{"formula": "ordered PtGe0.5Si0.5", "sg": "Pmc21", "case": "uniaxial strain ∥ [010]: +1.5%, transverse dimensions constant", "xc": "MACE-MPA-0 (machine-learned potential)", "elastic strain energy [meV atom⁻¹]": 2.659, "uniaxial stress (tension positive) [GPa]": 3.471}
{"formula": "ordered Ga0.8Al0.2As0.4Sb0.6", "sg": "R3m", "xc": "PET-OMat-S (machine-learned potential)", "lowest optical phonon frequency at Γ (imaginary shown as negative) [cm-1]": 32.74}
{"formula": "ordered Hf0.5Ti0.5VO4", "sg": "Imm2", "xc": "r²SCAN+D3(BJ)-ATM", "volume [Å³ per atom]": 10.6}
{"formula": "GeSeSn2Te2", "sg": "P-3m1", "case": "-1.5% (10-10) biaxial strain", "xc": "AM05", "elastic strain energy [meV atom⁻¹]": 3.628, "mean biaxial stress (tension positive) [GPa]": -1.410}
{"formula": "Al2Ga3InN6", "sg": "P-4m2", "xc": "HSE06@PBE", "theoretical minimum direct band gap [eV]": 2.487}
{"formula": "ordered Ge2.5Si0.5N4", "sg": "I-4", "xc": "r2SCAN meta-GGA", "remark": "without LO-TO splitting", "top zone-centre optical mode [cm-1]": 887}
{"formula": "HfVTiN3", "sg": "P3m1", "xc": "DFT (PBEsol)", "volume [Å³ per atom]": 9.7}
{"formula": "magnesium germanium nitride (MgGeN2)", "sg": "P3m1", "observed": "MgGeN2 (Pna21): band gap = 4.28 eV (film, optical transmittance)", "xc": "HSE06 hybrid DFT", "theoretical VBM–CBM gap [eV]": 1.26}
{"formula": "SSe2Y2", "sg": "P-6m2", "case": "+2% (0001) biaxial strain", "xc": "DFT (PBEsol)", "elastic strain energy [meV atom⁻¹]": 11.28, "mean biaxial stress (tension positive) [GPa]": 3.057}
{"formula": "ordered Al0.5In0.5AuSb2", "sg": "P222", "xc": "optB88-vdW", "density of electronic states g(E) within roughly 0.2 eV on either side of the Fermi level [states/eV per atom]": 0.555}
{"formula": "Eu3O4Sr", "sg": "Pm-3m", "case": "in the BaEu3O4 lattice", "xc": "r2SCAN meta-GGA", "density of electronic states g(E) within roughly 0.2 eV on either side of the Fermi level [states/eV per atom]": 0.349, "spin polarisation in the vicinity of the Fermi level [%]": 93.58, "largest atomic spin magnetic moment [μ_B]": 6.715}
{"formula": "GeO4Ti", "sg": "Cmmm", "xc": "rigid-ion Morse (force field)", "volume [Å³ per atom]": 9.9}
{"formula": "AgAlCoTi", "sg": "P4mm", "xc": "DFT (PBE)", "net spin moment [μB/atom]": 0.18}
{"formula": "GaAlPAs", "sg": "Pmm2", "case": "-1.6% uniaxial strain along [010]", "xc": "rSCAN", "volume [Å³ per atom]": 21.5}
{"formula": "C2HfTa", "sg": "P-4m2", "case": "+1% (100) biaxial strain", "xc": "PET-OMat-S (machine-learned potential)", "elastic strain energy [meV atom⁻¹]": 2.695, "mean biaxial stress (tension positive) [GPa]": 2.893}
{"formula": "SSeSn", "sg": "P3m1", "case": "P3m1-ordered, unlike-pair fraction 20%", "xc": "PBEsol+D3(BJ)", "remark": "doubtful: it includes the strain energy of another functional's geometry", "formation enthalpy [eV atom⁻¹]": -0.46}
{"formula": "rock-salt hafnium nitride", "observed": "C44 = 150 GPa (rock salt), Poisson's ratio = 0.25 (cubic), Debye temperature = 291 K (NaCl type, 298 K, diffraction, X-ray Debye-Waller factors)", "xc": "r2SCAN meta-GGA", "c44 [GPa]": 126.8, "ν (Hill average)": 0.258, "longitudinal acoustic velocity (polycrystalline average) [km/s]": 6.092, "polycrystalline transverse sound velocity [km/s]": 3.479, "elastic Debye temperature θD [K]": 510.3}
{"formula": "high quartz (silica)", "case": "+3% (10-10) biaxial strain", "xc": "DFT (PBE)", "mean biaxial stress (tension positive) [GPa]": 6.163}
{"formula": "AgCuMg", "sg": "Imma", "case": "uniaxial strain ε = -1% along [010]", "xc": "DFT (PBEsol)", "volume [Å³ per atom]": 16.3}
{"formula": "Al2Au3Co3", "sg": "Fmmm", "xc": "optB86b-vdW", "remark": "doubtful: it includes the strain energy of another functional's geometry", "formation enthalpy [eV atom⁻¹]": -0.11}
{"formula": "Cd2OS", "sg": "P3m1", "case": "+2.4% (0001) biaxial strain", "xc": "optB86b-vdW", "elastic strain energy [meV atom⁻¹]": 6.535, "mean biaxial stress (tension positive) [GPa]": 2.106}
{"formula": "cadmium chloride (CdCl2)", "case": "isolated sheet", "xc": "DFT (PBEsol)", "E_vac − E_VBM [eV]": 7.92}
{"formula": "LiSbS2", "sg": "Pmmm", "case": "at 4 GPa", "xc": "DFT-LDA", "density of electronic states g(E) within roughly 0.2 eV on either side of the Fermi level [states/eV per atom]": 0.436, "average Fermi velocity [10⁵ m/s]": 4.940}
{"formula": "orthorhombic palladium disulfide", "xc": "DFT-LDA", "density of electronic states g(E) within roughly 0.4 eV on either side of the Fermi level [states/eV per atom]": 0.190}
{"formula": "ZnSnS2", "sg": "P-6m2", "case": "at 1 GPa", "xc": "rev-vdW-DF2", "volume [Å³ per atom]": 26.2}
{"formula": "dyscrasite (Ag3Sb)", "sg": "Pmm2", "xc": "DFT (PBE)", "density of electronic states g(E) within roughly 0.2 eV on either side of the Fermi level [states/eV per atom]": 0.294, "average Fermi velocity [10⁵ m/s]": 8.769}
{"formula": "Se6SnSrTi2", "sg": "P4/mmm", "xc": "MACE-MPA-0 (machine-learned potential)", "lowest optical phonon frequency at Γ (imaginary shown as negative) [cm-1]": -111.6}
{"formula": "O5Y2Zr", "sg": "C2/c", "case": "+2.25% (001) biaxial strain", "xc": "HSE06 hybrid DFT", "theoretical minimum direct band gap [eV]": 5.958}
{"formula": "wurtzite cadmium sulfide", "sg": "P63mc", "xc": "DFT (PBEsol)", "lowest optical phonon frequency at Γ (imaginary shown as negative) [cm-1]": 41.76}
{"formula": "O8SiSn6", "sg": "P63mc", "case": "-0.8% (0001) biaxial strain", "xc": "PBE+D3", "theoretical minimum direct band gap [eV]": 1.534}
{"formula": "K4TeO5", "sg": "P-1", "xc": "SevenNet-0 (machine-learned potential)", "volume [Å³ per atom]": 17.7}
{"formula": "copper (Cu)", "case": "uniaxial strain ε = +1.6% along [110]", "xc": "DFT (PBE)", "density of electronic states g(E) within roughly 0.2 eV on either side of the Fermi level [states/eV per atom]": 0.297, "average Fermi velocity [10⁵ m/s]": 10.91, "elastic strain energy [meV atom⁻¹]": 1.086, "uniaxial stress (tension positive) [GPa]": 1.633}